Ca2CuO3 (Immm, no. 71); r2SCANh; calculated electronic band gap: 2.66 eV [experimental value: band gap 1.7 eV (electron spectroscopy)]
orthorhombic Ba2SiO4, with r2SCAN cell and atomic positions; HSE06 with spin-orbit coupling; calculated electronic band gap: 6.42 eV
BaIn2O4 (P21/c); B3LYP; calculated electronic band gap: 2.95 eV [experimental value: band gap 2.8 eV (monoclinic, powder, diffuse reflectance)]
h-YMnO3 (P63cm, no. 185); r2SCAN0; calculated electronic band gap: 3.75 eV [experimental value: optical gap 1.35 eV (powder, absorption edge)]
PbFe12O19 (P63/mmc); HSEsol; calculated electronic band gap: 2.67 eV [experimental value: band gap 2.3 eV (n-type electrode)]
Ba3Sr2Ti5O15 (C2/m); vdW-DF2; calculated electronic band gap: 1.72 eV [experimental value: Ba0.6Sr0.4TiO3 (alloy, Pm-3m): optical gap 3.1 eV (ceramic, UV-vis absorption)]
α-CsCl; r2SCAN+rVV10; calculated electronic band gap: 5.81 eV [experimental value: band gap 8.3 eV]
Ba2EuSbO6 (Fm-3m); r2SCAN0; calculated electronic band gap: 5.10 eV
beta-SeCl4; r2SCAN0; calculated electronic band gap: 4.89 eV
cubic spinel ZnGa2O4, with r2SCAN cell and atomic positions; LC-ωPBE; calculated electronic band gap: 9.85 eV
antifluorite Mg2Si, with r2SCAN cell and atomic positions; G0W0@r2SCAN; calculated electronic band gap: 0.77 eV [experimental value: band gap 0.77 eV (antifluorite, 0 K)]
Pb3(B3O7)(NO3) (Pnma, no. 62), with r2SCAN cell and atomic positions; mTASK; calculated electronic band gap: 4.50 eV
KSb (P21/c, no. 14); r2SCAN0; calculated electronic band gap: 2.00 eV [experimental value: band gap 0.9 eV]
orthorhombic CuFe2S3; B3LYP; calculated electronic band gap: 2.22 eV
RuSe2 (Pa-3, no. 205); AM05; calculated electronic band gap: 0.18 eV [experimental value: band gap 0.9 eV]
BiSeI (Pnma), on the r2SCAN+rVV10 structure; DD-r2SCANH with spin-orbit coupling; calculated electronic band gap: 1.54 eV [experimental value: band gap 1.31 eV (single crystal, optical measurement)]